Computed values

| Crystal | Space group | Case | observed | Functional | Remark | Result |
|---|---|---|---|---|---|---|
| MnPt2Co3 | C2/m | -0.75% strain applied along the [010] axis | - | GGA-PBEsol | - | longest center-to-vertex distance in the Mn coordination polyhedron 2.604 angstrom; average Poisson strain 0.307 % |
| Ca2MoO5 | C2 | -2.25% (001) biaxial strain | - | LAK | - | computed minimum direct band gap 3.564 eV |
| CdAlPTe | R3m | - | - | GGA-PBEsol | without LO-TO splitting | ω_max(Γ) 372 cm-1 |
| CoPtAg2Al4 | P4mm | - | - | HSE | - | density of states N(E) averaged over approximately E_F ± 0.2 eV 0.211 states/eV per atom; spin polarization P close to the Fermi level -1.26 %; largest on-site spin moment 1.290 μB |
| HfNb2Pd15Si3 | Cmmm | +0.8% uniaxial strain along [010] | - | GGA-PBEsol | - | computed bandgap 0.00 eV |
| LiNbRuSi | F-43m | - | - | HSE | - | computed minimum direct band gap 2.043 eV; hole eff. mass (directional harmonic avg.) 0.529 m_0 |
| NaCaLuH6 | P-6 | +1.6% (11-20) biaxial strain | - | r²SCAN | doubtful | effective mass of electrons 1.05 m_0 |
| HgCu5 | P4/mmm | - | - | r²SCAN+D4+SOC | - | formation energy 0.08 eV/atom |
| BaNi2Ge | P63/mmc | - | - | HSE | - | computed bandgap 0.00 eV |
| MgHf2N | C2/m | - | - | PET-OMat-S (machine-learned potential) | - | formation energy -0.90 eV/atom |
| VMo2TaSe8 | P3m1 | constrained to the VMo2TaS8 lattice | - | r²SCAN-L | - | net magnetic moment μ 0.11 μ_B/atom |
| Mg5BeNiS8 | Immm | - | - | r²SCAN+rVV10 | - | hole eff. mass (directional harmonic avg.) 0.752 m_0 |
| In2ZrCl6 | P-31m | P = 6 GPa | - | r²SCAN+rVV10 | - | length of lattice vector a 7.113 angstrom; lattice parameter c 5.092 angstrom; mass density 3.971 g/cm³; mean nearest-neighbour distance 2.554 angstrom; smallest first-neighbour distance of zirconium 2.459 angstrom; longest center-to-vertex distance in the Zr coordination polyhedron 2.459 angstrom |
| Al4NAs3 | Amm2 | P = 8 GPa | - | r²SCAN | - | density of states N(E) averaged over approximately E_F ± 0.2 eV 0.081 states/eV per atom |
| K2SnHfSe4 | Imma | - | - | GGA-PBEsol | - | relative energy taking the P2/m atomic ordering with 46% unlike-species pairs as zero 16.68 meV/atom |
| wolframite-type scandium tantalate | - | uniaxial ε_[010] = +2.4%, ε_⊥ = 0 | - | vdW-DF-C09 | doubtful | effective mass of electrons 2.19 m_0 |
| MnFe3 | Pmma | +4.5% strain applied along the [100] axis | - | GGA-PBEsol | - | volume per atom 11.0 A^3/atom |
| zinc-blende cuprous chloride | F-43m | - | bulk modulus = 39.3 GPa (sphalerite) | GFN1-xTB (tight binding) | - | bulk modulus B 60 GPa |
| MnTaO4 | P2/c | - | - | vdW-DF-cx | - | net magnetic moment μ 0.67 μ_B/atom |
| SnCd4SeTe4 | I4/mmm | constrained to the SnGe4SeTe4 lattice | - | r²SCAN | - | density of states N(E) averaged over approximately E_F ± 0.2 eV 0.204 states/eV per atom |
| Cs2AuAs | Cmcm | - | - | GGA-PBEsol | - | min. optical phonon freq. at Γ (imag. as negative) 33.04 cm-1 |
| CdMoF6 | R-3 | -0.8% (0001) biaxial strain | - | GGA-PBEsol | - | net magnetic moment μ 0.25 μ_B/atom |
| Pd2B | Pnnm | P = 4 GPa | Pd2B (Pnnm) at ambient pressure: volume = 12.47 Å³/atom (diffraction) | PET-OMAD-S (machine-learned potential) | - | volume per atom 12.2 A^3/atom |
| Ti4AlN3 | P63/mmc | [1-100]–[11-20] shear strain: +5.4% | - | GFN1-xTB (tight binding) | - | elastic strain energy 8.967 meV/atom; shear stress component 5.239 GPa |